BeTe (F-43m), on the r2SCAN structure / CAM-B3LYP / calculated lowest direct bandgap 7.26 eV [measured: smallest direct gap = 4.1 eV (zinc blende, 300 K, optical reflection)]
rutile manganese(II) fluoride / HSE06+D3 (remark: D3 may have made this false) / calculated lowest direct bandgap 4.86 eV [measured: band gap = 9.0 eV (rutile)]
Ca2Ge (Pnma), on the r2SCAN structure / GLLB-SC / calculated lowest direct bandgap 1.03 eV
α-MgH2 (P42/mnm), on the r2SCAN structure / G₀W₀@HSE06 / calculated lowest direct bandgap 7.46 eV
hexagonal lanthanum oxysulfide (P-3m1), structure relaxed at the r²SCAN level / HSE06 / calculated lowest direct bandgap 4.42 eV
CdTl4I6 (P4/mnc) / vdW-DF-cx / calculated lowest direct bandgap 1.89 eV [measured: band gap = 2.8 eV (direct)]
rutile nickel fluoride / HSE06 / calculated lowest direct bandgap 5.97 eV [measured: band gap = 9.0 eV]
cubic cesium silver indium chloride, structure from r2SCAN with the rVV10 vdW correction / HLE17 / calculated lowest direct bandgap 2.13 eV
cubic calcium titanate (Pm-3m) / r2SCAN0 / calculated lowest direct bandgap 5.02 eV [measured: CaTiO3 (orthorhombic perovskite, Pnma): smallest direct gap = 3.5 eV (Gamma-Gamma, approximate)]
hexagonal GaInO3 (P63/mmc), structure relaxed at the r²SCAN level / HSE06 with spin-orbit coupling / calculated lowest direct bandgap 3.51 eV [measured: GaInO3 (β-Ga2O3 type, C2/m): band gap = 3.3 eV (approximate)]
CsCl-type cesium iodide, structure from r2SCAN with the rVV10 vdW correction / an optimally tuned hybrid with spin-orbit coupling / calculated lowest direct bandgap 6.27 eV [measured: band gap = 6.4 eV (host lattice of activated phosphor)]
claudetite (arsenic trioxide) (P21/c) / HSE06+D3 / calculated lowest direct bandgap 5.26 eV [measured: band gap = 4.0 eV (monoclinic)]
tellurium-I / r2SCAN+rVV10 / calculated lowest direct bandgap 0.33 eV [measured: band gap = 0.33 eV (single crystal, 10 K, absorption edge fitted with exciton theory)]
rhenium trichloride (R-3m) / r2SCAN / calculated lowest direct bandgap 1.15 eV
SnTl2S3 (C2/m), structure from r2SCAN with the rVV10 vdW correction / HISS / calculated lowest direct bandgap 1.75 eV [measured: band gap = 1.44 eV (monoclinic)]
wurtzite beryllium oxide (P63mc) / HSE06 / calculated lowest direct bandgap 9.58 eV [measured: band gap = 10.4 eV]
orthorhombic potassium perchlorate / B3LYP / calculated lowest direct bandgap 7.94 eV [measured: band gap = 6.0 eV (approximate value)]
tetragonal bismuth oxychloride, structure from r2SCAN with the rVV10 vdW correction / LC-ωPBE / calculated lowest direct bandgap 9.06 eV [measured: smallest direct gap = 3.5 eV (298 K, optical absorption)]
SrMgSnSe4 (Fdd2) / revPBE+D3 / calculated lowest direct bandgap 1.94 eV
Sm4GaSbS9 (Aea2), on the r2SCAN structure / r2SCANh (remark: 4f levels left out) / calculated lowest direct bandgap 3.18 eV [measured: band gap = 2.23 eV (orthorhombic)]
MnCoNiLi3O6 (C2) / HSEsol / calculated lowest direct bandgap 3.54 eV
rhombohedral lanthanum aluminate (R-3c) / rev-vdW-DF2 / calculated lowest direct bandgap 4.00 eV [measured: band gap = 5.6 eV (single crystal, optical measurement)]
cadmium stannate (Pbam), structure relaxed at the r²SCAN level / HSE06 with spin-orbit coupling / calculated lowest direct bandgap 2.09 eV
Na2In2GeSe6 (Cc), on the r2SCAN+rVV10 structure / HSE06 with spin-orbit coupling / calculated lowest direct bandgap 2.30 eV [measured: band gap = 2.47 eV (powder, UV-vis-NIR diffuse reflectance)]